DFT results

With r²SCAN+DMFT at 600 K, paramagnetic, we obtain for Cu3GeO9Si2 in P-1, No. 2 a maximum instantaneous local moment along a single axis (DMFT) of 0.94 μ_B and a largest long-lived local moment along one axis in paramagnetic DMFT of 0.86 μ_B.
With r²SCAN+DMFT at 600 K with a fixed double counting, paramagnetic, we obtain for B4Fe3MnPt in P42mc, No. 105 (double counting: fixed, kelvin: 600) a maximum instantaneous local moment along a single axis (DMFT) of 2.49 μ_B.
Calculations on infinite-layer FeO2Sr with PBEsol+DMFT at 600 K, paramagnetic yield a maximum instantaneous local moment along a single axis (DMFT) of 3.85 μ_B, a largest long-lived local moment along one axis in paramagnetic DMFT of 3.81 μ_B and a paramagnetic DFT+DMFT gap of 1.1 eV.
Calculations on orthorhombic GdNiO3 with r²SCAN+DMFT at 600 K, paramagnetic yield a maximum instantaneous local moment along a single axis (DMFT) of 1.36 μ_B, a largest long-lived local moment along one axis in paramagnetic DMFT of 0.60 μ_B and an Eg (DMFT, paramagnetic) of 0.0 eV.
Calculations on AlB2MoO6 in R32, No. 155 with r²SCAN+DMFT at 600 K, paramagnetic yield a maximum instantaneous local moment along a single axis (DMFT) of 3.00 μ_B, a largest long-lived local moment along one axis in paramagnetic DMFT of 2.90 μ_B and a paramagnetic DFT+DMFT gap of 2.9 eV.
Calculations on CaFe2O3 in Pmmn, No. 59 with PBEsol+DMFT at 600 K, paramagnetic yield a maximum instantaneous local moment along a single axis (DMFT) of 3.87 μ_B, a largest long-lived local moment along one axis in paramagnetic DMFT of 3.85 μ_B and a paramagnetic DFT+DMFT gap of 2.3 eV.
Calculations on Ba3O7Ru2 in I4/mmm, No. 139 with r²SCAN+DMFT at 600 K, paramagnetic yield a maximum instantaneous local moment along a single axis (DMFT) of 1.81 μ_B, a largest long-lived local moment along one axis in paramagnetic DMFT of 1.16 μ_B and an Eg (DMFT, paramagnetic) of 0.0 eV.
With r²SCAN+DMFT at 600 K with a fixed double counting, paramagnetic, we obtain for BaO3Tc in Pm-3m, No. 221 (double counting: fixed, bands: r2scan, kelvin: 600) a maximum instantaneous local moment along a single axis (DMFT) of 2.53 μ_B.
Calculations on orthorhombic NiO3Y perovskite with r²SCAN+DMFT at 600 K, paramagnetic yield a maximum instantaneous local moment along a single axis (DMFT) of 1.36 μ_B, a largest long-lived local moment along one axis in paramagnetic DMFT of 0.61 μ_B and an Eg (DMFT, paramagnetic) of 0.0 eV.
Calculations on B2MnO8Si2 in P-31c, No. 163 with PBEsol+DMFT at 600 K, paramagnetic yield a maximum instantaneous local moment along a single axis (DMFT) of 4.91 μ_B, a largest long-lived local moment along one axis in paramagnetic DMFT of 4.90 μ_B and a paramagnetic DFT+DMFT gap of 6.8 eV.
With r²SCAN+DMFT at 600 K, paramagnetic, we obtain for BeF6Mn2 in C2/c, No. 15 a maximum instantaneous local moment along a single axis (DMFT) of 4.94 μ_B, a largest long-lived local moment along one axis in paramagnetic DMFT of 4.93 μ_B and a paramagnetic DFT+DMFT gap of 7.0 eV.
With PBEsol+DMFT at 600 K, paramagnetic, we obtain for Cr2O8P2Zn in C2/c, No. 15 a maximum instantaneous local moment along a single axis (DMFT) of 3.97 μ_B, a largest long-lived local moment along one axis in paramagnetic DMFT of 3.90 μ_B and a paramagnetic DFT+DMFT gap of 2.7 eV.
Calculations on CuO3Si in P-1, No. 2 with r²SCAN+DMFT at 600 K, paramagnetic yield a maximum instantaneous local moment along a single axis (DMFT) of 0.95 μ_B and a largest long-lived local moment along one axis in paramagnetic DMFT of 0.90 μ_B.
Calculations on alpha-MnMoO4-type CrO4V with r²SCAN+DMFT at 600 K, paramagnetic yield a maximum instantaneous local moment along a single axis (DMFT) of 3.02 μ_B, a largest long-lived local moment along one axis in paramagnetic DMFT of 2.86 μ_B and a paramagnetic DFT+DMFT gap of 2.4 eV. Experimentally, CrO4V (orthorhombic CrO4V-type (phase III), Cmcm) has a band gap of 2.62 eV (powder, 300 K, optical absorption).
Calculations on Mg3Mn2O5 in I4/mmm with PBEsol+DMFT at 600 K, paramagnetic yield a maximum instantaneous local moment along a single axis (DMFT) of 4.85 μ_B, a largest long-lived local moment along one axis in paramagnetic DMFT of 4.83 μ_B and a paramagnetic DFT+DMFT gap of 3.4 eV.
Calculations on GeNi2O4 in Fd-3m, No. 227 with PBEsol+DMFT at 600 K, paramagnetic yield a maximum instantaneous local moment along a single axis (DMFT) of 1.91 μ_B, a largest long-lived local moment along one axis in paramagnetic DMFT of 1.88 μ_B and a paramagnetic DFT+DMFT gap of 4.2 eV.
With PBEsol+DMFT at 600 K, paramagnetic, we obtain for MnO4Pb2 in P-421c, No. 114 a maximum instantaneous local moment along a single axis (DMFT) of 3.15 μ_B, a largest long-lived local moment along one axis in paramagnetic DMFT of 2.95 μ_B and a paramagnetic DFT+DMFT gap of 2.0 eV.
With PBEsol+DMFT at 600 K, paramagnetic, we obtain for NiFeGaO4 in Imma a maximum instantaneous local moment along a single axis (DMFT) of 4.77 μ_B, a largest long-lived local moment along one axis in paramagnetic DMFT of 4.75 μ_B and a paramagnetic DFT+DMFT gap of 4.2 eV.
With r²SCAN+DMFT at 600 K, paramagnetic, we obtain for Cu3O4 in Pm-3n, No. 223 (double counting: following, bands: r2scan, kelvin: 600) a maximum instantaneous local moment along a single axis (DMFT) of 0.83 μ_B.
Calculations on BaNbO6RuSr in F-43m, No. 216 with PBEsol+DMFT at 600 K, paramagnetic yield a maximum instantaneous local moment along a single axis (DMFT) of 1.40 μ_B, a largest long-lived local moment along one axis in paramagnetic DMFT of 0.82 μ_B and an Eg (DMFT, paramagnetic) of 0.0 eV.